Simulation summary

Q: What does r2SCAN give for Li6S2Se (space group I4/mmm)?
A: The lowest Γ-point phonon frequency excluding acoustic modes (imaginary reported as negative) is 122.0 cm-1, the ε∞ (isotropic average) is 3.760, the direction-averaged n(0) is 1.939 and the double refraction (ne − no) is 0.000.

Task: estimate the r2SCAN50+SOC result for CdScGaSe2Te2 (space group C2).
Answer: calculated smallest valence-to-conduction band gap at the same k-point 4.724 eV

Q: What does PBEsol give for CsRbCaCl₄ (space group I4mm) (-2.4% isotropic strain within the (001) plane)?
A: The average volume per atom is 32.3 Å3/atom.

Task: estimate the SG4 result for Ba2LaSbO6 (space group C2/m) (on the lattice of Ba2LaBiO6).
Answer: calculated smallest valence-to-conduction band gap at the same k-point 3.652 eV

Task: estimate the PET-OMAD-S+D3(BJ) (machine-learned potential) result for InAl₂Te₃ (space group C2/m).
Answer: G_VRH 16.45 GPa, E_VRH 41.81 GPa, frequency of the highest optical mode at Γ in the computed cell 411.0 cm-1 and Hill-averaged Poisson ratio 0.271

Task: estimate the SevenNet-l3i5 (machine-learned potential) result for CdSc₂O₄ (space group P4̄2m).
Answer: B0 72 GPa

Q: What does r2SCAN give for CdGaAsSe (space group R3m)?
A: The reciprocal of the direction-averaged inverse hole effective mass is 0.108 m_e.

Q: What does HSE06 give for MnP-type tungsten monophosphide (-1% isotropic strain within the (010) plane)?
A: The average volume per atom is 14.2 Å3/atom.
In experiments on unstrained WP (Pnma), the volume is 14.39 Å³/atom (diffraction).

Q: What does PBEsol give for Hf₅Hg (space group P4/mmm)?
A: The B0 is 111 GPa.

Q: What does HISS give for Ni2Ag3 (space group R-3m)?
A: The DOS within ~0.2 eV of EF is 0.244 states/eV per atom and the spin polarization around the Fermi energy is -12.37 %.

Task: estimate the LDA result for KAgF₆ (space group R3̄m).
Answer: Debye temperature from elastic constants 237.3 K

Q: What does r2SCAN+SOC give for Ti₅WIn₂ (space group I4/mmm)?
A: The DOS within ~0.2 eV of EF is 1.069 states/eV per atom.

Q: What does rev-vdW-DF2 give for ZrSe (space group Cmcm)?
A: The formation energy per atom is -1.37 eV/atom.

Task: estimate the r2SCAN result for Zr₂TiC (space group P6̄m2).
Answer: length of lattice vector a 3.182 Å, lattice constant c 15.72 Å, calculated density 5.840 g cm⁻³ and mean nearest-neighbour distance 2.438 Å

Task: estimate the LDA result for Mo₂MnVPt₄ (space group Cmmm).
Answer: DOS within ~0.2 eV of EF 0.911 states/eV per atom, spin polarization around the Fermi energy 8.23 % and maximum local spin moment 2.730 Bohr magnetons

Task: estimate the HISS+SOC result for AlIn3O4F4 (space group P3m1).
Answer: average electron effective mass 0.39 m_e

Q: What does r2SCAN give for Ti₂TaVGe₂ (space group P4̄m2)?
A: The calculated density is 8.203 g cm⁻³, the mean nearest-neighbour distance is 2.608 Å, the length of lattice vector a is 3.661 Å, the lattice constant c is 7.142 Å and the mean bond length between the Ta site and its 8 nearest neighbours is 2.631 Å.

Task: estimate the HISS result for TaNi₂Ga (space group P4/mmm).
Answer: DOS within ~0.2 eV of EF 0.495 states/eV per atom and mean Fermi velocity ⟨vF⟩ 5.973 10⁵ m/s

Q: What does HSE06 give for Nb₃MoRu₂ (space group Cmmm)?
A: The DOS within ~0.2 eV of EF is 0.404 states/eV per atom.

Task: estimate the PET-OMat-S (machine-learned potential) result for HgCd₃Se₄ (space group P4̄3m).
Answer: lowest Γ-point phonon frequency excluding acoustic modes (imaginary reported as negative) 29.03 cm-1

Q: What does LDA give for HfTi₂O₆ (space group Cm)?
A: The reciprocal of the direction-averaged inverse hole effective mass is 1.567 m_e.

Task: estimate the LDA result for orthorhombic osmium diboride (external pressure of 3 GPa).
Answer: DOS within ~0.2 eV of EF 0.206 states/eV per atom

Task: estimate the r2SCAN result for Pb₂GeSSe₂ (space group Imm2).
Answer: formation energy per atom -0.47 eV/atom

Task: estimate the optB88-vdW result for S (space group Cmcm).
Answer: lowest Γ-point phonon frequency excluding acoustic modes (imaginary reported as negative) 64.06 cm-1